According to HSE06, SrGa2PbO6 (space group R-3, #148) (P = 3 GPa) has a calculated smallest direct gap of 3.917 eV. According to rev-vdW-DF2, TiCl4 (space group P2/c, #13) ((001) in-plane biaxial strain of -2.4%, no out-of-plane cell relaxation) has an energy relative to the unstrained cell of 3.199 meV/atom and a mean in-plane stress, positive in tension of -0.968 GPa. At the rev-vdW-DF2 level, Pb3Ge7 (space group R3m) shows a density of states within about 0.2 eV of the Fermi level of 0.171 states/eV per atom. According to r2SCAN, ZnS (space group P6_3/mmc, #194) has a lowest optical phonon at the zone centre (negative if imaginary) of 45.92 cm⁻¹. At the PET-OMat-S (machine-learned potential) level, ScInYGaN4 (space group P2/m, #10) shows an energy of formation of -0.80 eV per atom. At the PBE level, RuAg (space group P-6m2, #187) shows a density of states within about 0.2 eV of the Fermi level of 1.262 states/eV per atom and a spin polarisation near the Fermi level of 6.13 %. According to SCAN, V6SiAs (space group Pm-3) (-1.5% uniaxial strain along [001], other dimensions held) has a density of states within about 0.2 eV of the Fermi level of 0.966 states/eV per atom. According to PBEsol, Pb2ZrSnO6 (space group Pmm2, #25) has an energy of formation of -1.99 eV per atom. According to r2SCAN+D3(BJ), Mg2Pb (space group Fm-3m, #225) has a bulk modulus of 45 GPa. In experiments on it, the bulk modulus is 38.6 GPa. According to LDA, Zn6STe5 (space group Cm, #8) ((010) in-plane biaxial strain of +2%, no out-of-plane cell relaxation) has a calculated smallest direct gap of 0.453 eV. At the PBEsol level, Co2NiFe (space group I4/mmm) shows a volume of 10.6 Å³ per atom. At the EAM (force field) level, Fe2Pd3 (space group I4/mmm, #139) (remark: doubtful: it relaxed to a cell whose proportions differ from the given one's by over 8%) shows a volume of 13.5 Å³ per atom. According to PBE, Ag2Cu2OS (space group Cmm2, #35) has a lattice constant a of 6.300 Å, a lattice constant b of 7.700 Å, a lattice constant c of 4.733 Å, a density of 5.655 g/cm³, a mean distance to the nearest neighbour of 1.990 Å and a shortest distance from S to its first shell of neighbours of 2.120 Å. At the revPBE level, MnRuCo2Ge2 (space group P-3m1, #164) shows a net moment of 0.85 μB per atom. At the r2SCAN level, CsCl-type LiHg (space group Pm-3m) shows a volume of 18.1 Å³ per atom. Experiment gives it a volume of 17.76 Å³/atom (diffraction). According to PBE, BiRuAl2O6 (space group R3, #146) has a density of states within about 0.2 eV of the Fermi level of 0.448 states/eV per atom, a spin polarisation near the Fermi level of -97.73 % and a largest spin moment on one atom of 0.573 μB. According to PBEsol, Mo3VS8 (space group P-6m2, #187) has a net moment of 0.06 μB per atom. At the PBE level, trigonal LiNbO3 shows a volume of 10.9 Å³ per atom. As measured, it has a volume of 10.62 Å³/atom (293 K, diffraction). According to LDA, NaBaZrBiO6 (space group F-43m, #216) ((001) biaxial strain, ε = +2.4%) has a calculated smallest direct gap of 1.241 eV. According to PBEsol, CdZnSe2 (space group P3m1, #156) has a volume of 25.2 Å³ per atom. According to vdW-DF-C09, MgCdCo2O4 (space group R3m) has a density of states within about 0.2 eV of the Fermi level of 0.624 states/eV per atom, a spin polarisation near the Fermi level of -76.21 % and a largest spin moment on one atom of 2.454 μB. According to PBE, In3ScO6 (space group R3, #146) has a volume of 13.0 Å³ per atom. At the WC level, ε-FeSi (space group P213) shows an energy of formation of -0.57 eV per atom. Measurements on it find a formation enthalpy of -19.2 kcal/mol (298 K, listed as formation energy). According to PET-OMAD-S (machine-learned potential), rutile ZnF2 (space group P4_2/mnm, #136) ((001) biaxial strain, ε = +1.6%) has a lowest optical phonon at the zone centre (negative if imaginary) of -27.84 cm⁻¹.